HfZrO4 (space group P-4m2), +2% biaxial strain in the (001) plane
functional: GW (G0W0@PBE)
computed band gap: 5.46 eV

Ti3Ag5 (space group P4/mmm)
functional: DFT (PBE)
magnetic moment: 0.24 μ_B/atom

SnHfBa3O7 (space group I4mm, No. 107)
functional: MACE-MPA-0 (machine-learned potential)
V/N: 16.1 Å³/atom

HfWTe4, ultrathin sheet, under an in-plane biaxial strain of +1%
functional: HSEsol
work function φ: 5.52 eV

GaInO3 (space group R3c), +3% biaxial strain in the (0001) plane, other dimensions held
functional: DFT (PBE)
average nearest-neighbor distance: 2.032 Å
shortest bond length from Ga to its first coordination sphere: 1.992 Å
maximum distance from Ga to its first-shell neighbors: 2.228 Å

Nb (space group Im-3m)
functional: DFT (PBE)
theoretical density: 8.535 g/cm³
average nearest-neighbor distance: 2.864 Å
length of lattice vector a: 3.307 Å
average Nb-site bond length (8 nearest neighbors): 2.864 Å
experiment: density 8.6 g/cm³ (fibre), a = 3.3 Å (body-centred cubic, 300 K, X-ray diffraction)

SnZrHfS6 (space group P3m1, No. 156), (0001) in-plane biaxial strain of +0.75%
functional: PET-OMat-S+D3(BJ) (machine-learned potential)
ΔE vs. the undeformed cell: 1.294 meV atom⁻¹
average in-plane stress (tensile positive): 1.235 GPa

ZB gallium(III) arsenide, (001) in-plane biaxial strain of -1%
functional: GFN1-xTB (tight binding)
remark: without LO-TO splitting
top zone-centre optical mode: 217 1/cm
experiment: unstrained GaAs (F-43m): highest zone-centre phonon 268.2 cm⁻¹ (far-infrared ellipsometry)

BiNbLi2O6 (space group R3, No. 146)
functional: HSE06@PBE
computed band gap: 2.94 eV

smithsonite (zinc carbonate) (space group R-3c, No. 167)
functional: GW (G0W0@PBE)
computed Eg^dir: 7.194 eV

PbPN3 (space group Amm2), on the lattice of MoPN3
functional: DFT (PBEsol)
computed band gap: 0.00 eV

Al3B5P8 (space group Pm, No. 6)
functional: PBE+D3(BJ)
V/N: 14.6 Å³/atom

PbGeSSe (space group R3m)
functional: DFT (PBEsol)
heat of formation: -0.38 eV atom⁻¹

Ru2SrBaO6 (space group Amm2, No. 38), biaxially strained by +1% in the (010) plane, cell otherwise fixed
functional: DFT (PBEsol)
computed band gap: 0.00 eV

cinnabar-phase cadmium telluride, (10-10) in-plane biaxial strain of -1.5%
functional: CHGNet 0.3.0 (machine-learned potential)
ΔE vs. the undeformed cell: 1.417 meV atom⁻¹
average in-plane stress (tensile positive): -0.483 GPa

SnTiSr2O6 (space group I4/m, No. 87)
functional: DFT (PBE)
remark: doubtful
directional harmonic mean hole mass ⟨1/mh*⟩⁻¹: 1.716 m_e

IrCdSr3O6 (space group R-3c, No. 167)
functional: DFT (PBE)
max. atomic spin moment ms: 0.536 μB

HfNbTi2Si4 (space group Pmm2), at 6 GPa
functional: DFT (PBE)
computed band gap: 0.00 eV

Si2AsP, sheet, -2% biaxial strain in its plane
functional: HSE06@PBE
ionisation energy: 5.86 eV

hexagonal La2O3 (space group P-3m1), -1% biaxial strain in the (0001) plane
functional: DFT (PBEsol)
computed Eg^dir: 3.855 eV
experiment: La2O3 (C-form, Ia-3): optical gap 5.6 eV (film, onset of strong absorption, UV absorption edge)

Mn5Ga3Al2 (space group C2/m), spins alternating (010) planes
functional: r2SCAN meta-GGA
electronic DOS in a window of about ±0.4 eV centered on the Fermi energy: 0.518 states/eV per atom
max. atomic spin moment ms: 3.462 μB

Mn2CdO3 (space group C2/m, No. 12), ferromagnetic order
functional: rSCAN
electronic DOS in a window of about ±0.4 eV centered on the Fermi energy: 0.065 states/eV per atom
degree of spin polarisation around EF: 80.67 %
max. atomic spin moment ms: 4.544 μB

ReV3S4Se4 (space group P-6m2, No. 187)
functional: r²SCAN+rVV10
electronic DOS in a window of about ±0.4 eV centered on the Fermi energy: 0.344 states/eV per atom
degree of spin polarisation around EF: -1.28 %
max. atomic spin moment ms: 1.043 μB

rock-salt germanium monosulfide (space group Fm-3m, No. 225)
functional: DFT-LDA
remark: doubtful: it includes the strain energy of another functional's geometry
energy difference ΔE with respect to the Pnma phase: 18.00 meV atom⁻¹

Zn2RuRh (space group Fm-3m, No. 225)
functional: DFT (PBEsol)
V/N: 13.2 Å³/atom

SiGe3 (space group P-4m2, No. 115), (001) in-plane biaxial strain of -3%
functional: DFT (PBEsol)
length of lattice vector a: 3.848 Å
unit-cell parameter c: 5.722 Å
theoretical density: 4.822 g/cm³
average nearest-neighbor distance: 2.388 Å
shortest bond length from Ge to its first coordination sphere: 2.378 Å
maximum distance from Ge to its first-shell neighbors: 2.417 Å

platinum ditelluride, ultrathin sheet, under an in-plane biaxial strain of +1%
functional: optB88-vdW
electron affinity χ: 4.15 eV

AuCu3-type YSn3 (space group Pm-3m)
functional: DFT (PBE)
second-order elastic constant C44: 26.49 GPa
Poisson's ratio (Hill): 0.370
polycrystalline longitudinal sound velocity: 3.351 km s⁻¹
S-wave velocity of the polycrystalline material: 1.521 km s⁻¹
elastic-constant Debye temperature TD: 171.5 K
experiment: Debye temperature 210 K (calorimetric)

Hg4SSeTe2 (space group Pm, No. 6)
functional: DFT (PBEsol)
average Hg-site bond length (4 nearest neighbors): 2.721 Å

AlPbAsSe (space group P4/mmm, No. 123)
functional: DFT (PBEsol)
computed band gap: 0.00 eV

magnesium metagermanate (space group P4mm, No. 99), at a pressure of 0.5 GPa
functional: PBE0@PBE
computed band gap: 3.84 eV
experiment: MgGeO3 (Pbca) at ambient pressure: optical gap 5.68 eV (polycrystal, 295 K, diffuse reflectance)

AlSc5N6 (space group C2/m, No. 12)
functional: DFT (PBE)
shortest bond length from Sc to its first coordination sphere: 2.211 Å
maximum distance from Sc to its first-shell neighbors: 2.271 Å